Hf$_{2}$CN [I4$_{1}$/amd, #141]; DFT (LDA); volume 12 Å³/atom
Rh$_{7}$Pt [Fm$\bar{3}$m, #225]; PET-OMAD-S (machine-learned potential); lowest optical phonon at the zone centre (negative if imaginary) 128.3 cm⁻¹
SrPt$_{2}$ZnAl [I$\bar{4}$m2, #119]; MACE-MPA-0 (machine-learned potential); elastic constant C44 33.30 GPa; Poisson's ratio (Hill average) 0.357; longitudinal speed of sound in a polycrystal 3.598 km/s; transverse speed of sound in a polycrystal 1.698 km/s; elastic Debye temperature 208.6 K
hexagonal close-packed Ba, initial structure: hcp; DFT (LDA); density of states within about 0.2 eV of the Fermi level 1.432 states/eV per atom; energy relative to the bcc structure 7.49 meV/atom
MgSiP2O8 [C2/m]; r2SCAN+rVV10; volume 10 Å³/atom
AgAlS$_{2}$ [C2/c, #15]; DD-RSH-CAM; theoretical band gap 3.4 eV [experiment: AgAlS2 (I-42d): band gap 3.13 eV (single crystal, room-temperature gap)]
RbSc$_{2}$Cl$_{7}$ [Cmmm, #65], +1.5% equibiaxial strain in (001); PET-OMat-S (machine-learned potential); energy relative to the unstrained cell 3.225 meV/atom; mean in-plane stress, positive in tension 1.226 GPa
A15 Mo$_{3}$Ge; DFT-r2SCAN; formation energy -0.2 eV/atom [experiment: formation enthalpy -21 kJ/mol, or -0.0544 eV/atom]
Fe$_{3}$Se$_{4}$ [Fd$\bar{3}$m, #227]; DFT-PBEsol (remark: not the ground state; without LO-TO splitting); highest zone-center phonon 300 cm-1
chalcopyrite-type ZnSiP$_{2}$, external pressure of 5 GPa; DFT-PBEsol; volume 18 Å³/atom
MnMg$_{3}$Se$_{4}$ [P$\bar{4}$2m, #111]; DFT-r2SCAN; density 3.535 g/cm³; mean distance to the nearest neighbour 2.558 Å; lattice constant a 5.930 Å; lattice constant c 5.927 Å; mean distance from the Mg site to its 4 nearest neighbours 2.573 Å
MgCdZn$_{3}$O$_{5}$ [Imm2, #44]; SOGGA; volume 13 Å³/atom
KCuC$_{2}$ [P4/mmm, #123]; DFT-PBEsol; hole mass (harmonic mean over directions) 1.017 m_e; shear modulus (Hill average) 17.73 GPa; Young's modulus (Hill average) 45.54 GPa; elastic constant C11 29.47 GPa; elastic constant C12 14.22 GPa
BaMg$_{3}$ [Pmmm, #47]; DFT-r2SCAN; density of states within about 0.2 eV of the Fermi level 0.691 states/eV per atom; Drude plasma energy (mean over directions) 4.960 eV; resistivity times mean free path, ρλ (mean over directions) 14.33 10⁻¹⁶ Ω m²
ZnHgSe$_{2}$ [Cm, #8], uniaxial [001] strain of +2%; DFT-PBEsol; volume 26 Å³/atom
TaCu$_{2}$Ga$_{3}$ [P4/mmm, #123]; DFT-r2SCAN; resistivity times mean free path, ρλ (along c) 11.27 10⁻¹⁶ Ω m²
Ba$_{2}$Sr$_{2}$P$_{2}$O [I4/mmm, #139], +1% equibiaxial strain in (001); RS-DDH; theoretical smallest direct gap 1.437 eV
delta-TaNO; optB88-vdW; formation energy -2.3 eV/atom
Lu$_{2}$AgC [R$\bar{3}$m, #166]; DFT-HSE06; volume 20 Å³/atom
GaSeBr [P2$_{1}$/m, #11]; HSE06+D3; lowest optical phonon at the zone centre (negative if imaginary) 40.83 cm⁻¹
Si$_{5}$CGe$_{4}$ [I$\bar{4}$m2, #119]; PET-OMAD-S (machine-learned potential); formation energy 0.2 eV/atom
Hg$_{3}$Zn$_{5}$S$_{8}$ [P3m1, #156]; DFT-r2SCAN; volume 22 Å³/atom
LiAgS [Cmme, #67]; DSH; theoretical smallest direct gap 4.071 eV
trigonal Hg3SSeTe [P3m1]; DFT-PBEsol; shear modulus (Hill average) 13.75 GPa; Young's modulus (Hill average) 37.73 GPa; elastic constant C11 71.77 GPa; elastic constant C12 38.95 GPa; elastic constant C13 34.84 GPa; elastic constant C33 80.49 GPa